Calculations on Mo3WO12 [Cm] (at 2 GPa) with DD-r²SCANH yield a theoretical E_g (direct) of 2.867 eV.
With M08-HX, we obtain for Sr2AuO2Br [R-3m] a theoretical E_g (direct) of 6.208 eV.
Calculations on Pb4O2SBr2 [C2/m] with rSCAN yield a theoretical E_g (direct) of 2.130 eV.
Calculations on Sc2S3 [R-3] with HSE06 yield a theoretical E_g (direct) of 2.832 eV. Measurements on Sc2S3 (Fddd) find a band gap of 2.8 eV.
Calculations on Al2B3N5 [I-4m2] (at 8 GPa) with HSE06 yield a theoretical E_g (direct) of 4.638 eV.
Calculations on Cs2LiAlF6 [P-3m1] with DSH yield a theoretical E_g (direct) of 13.40 eV.
Calculations on rock-salt CaSe [Fm-3m] (+1.5% uniaxial strain along [111], other dimensions held) with HSE06 yield a theoretical E_g (direct) of 4.043 eV. Experiment gives unstrained CaSe (NaCl structure, Fm-3m) a smallest direct gap of 4.9 eV (2 K, at X).
Calculations on Ca2PbBr6 [C2/m] (+2.4% biaxial strain parallel to (001), zero out-of-plane strain) with RS-DDH+SOC yield a theoretical E_g (direct) of 4.714 eV.
With r²SCAN0, we obtain for Cd2Zn2S3Se [Cmm2] (+3.6% uniaxial strain along [010], other dimensions held) a theoretical E_g (direct) of 2.983 eV.
With BLYP, we obtain for NiAs-type MgTe [P63/mmc] a theoretical E_g (direct) of 2.028 eV. When MgTe (F-43m) is measured, the band gap is 3.6 eV.
Calculations on YNbO4 [P2/c] with MS-B86bl yield a theoretical E_g (direct) of 4.009 eV. In the lab, YNbO4 (monoclinic fergusonite, C2/c) shows a band gap of 4.56 eV (powder, 300 K, diffuse reflectance).
With HSE06, we obtain for AuGaO2 [R-3m] (at 20 GPa) a theoretical E_g (direct) of 2.444 eV.
With LDA, we obtain for RbK2ScCl6 [R-3] (+1.5% uniaxial strain parallel to [11-20]) a theoretical E_g (direct) of 4.077 eV.
Calculations on ordered Ga0.5Al0.5As0.5Sb0.5 [Pmm2] (-2.4% isotropic strain within the (001) plane) with HSE06 yield a theoretical E_g (direct) of 1.051 eV.
Calculations on Mg2CdZnS4 [P-4m2] with DSH yield a theoretical E_g (direct) of 4.241 eV.
With BLYP+D3(BJ), we obtain for Zn3S2Se [I-4m2] (-1.5% isotropic strain within the (100) plane) a theoretical E_g (direct) of 1.906 eV.